Calculated properties

Crystal & Space group & System & Functional & Calculated band gap [eV] & expt. \\
\hline
W2MoS3Se3 & Cm & - & HSE06@PBE & 1.3 & - \\
LiBeAs & P4/nmm & - & DFT (PBE) & 1.0 & - \\
MoTiS4 & P-3m1 & +3% biaxial strain in the (0001) plane & PBE+D3(BJ) & 0.0 & - \\
ordered In1.5Al0.5O3 & R3 & - & HSE06@PBE & 3.1 & - \\
MnPtAgSn & F-43m & - & DFT (PBE) & 0.0 & - \\
MgSnO2 & P4mm & on the lattice of CdSnO2 & DFT (LDA) & 1.5 & - \\
PbGeSSe & Pmc2_1 & -0.5% isotropic strain within the (010) plane & HSE06@PBE & 1.2 & - \\
Ba4HfZr3O12 & Im-3m & - & HSE06@PBE & 5.2 & - \\
W2ReS6O3 & Cmmm & - & DFT (r2SCAN) & 0.0 & - \\
SrTiO3 & P4mm & +0.8% isotropic strain within the (001) plane & hybrid DFT (HSE06) & 3.3 & unstrained SrTiO3 (cubic perovskite): band gap 3.3 eV (stated as direct at zone centre) \\
In3Se2S & Cm & -3% isotropic strain within the (001) plane & PBE+D4 & 1.0 & - \\
delafossite AgAlO2 & R-3m & - & PBEsol+U+D3 & 1.5 & optical gap 3.6 eV (powder, diffuse reflectance) \\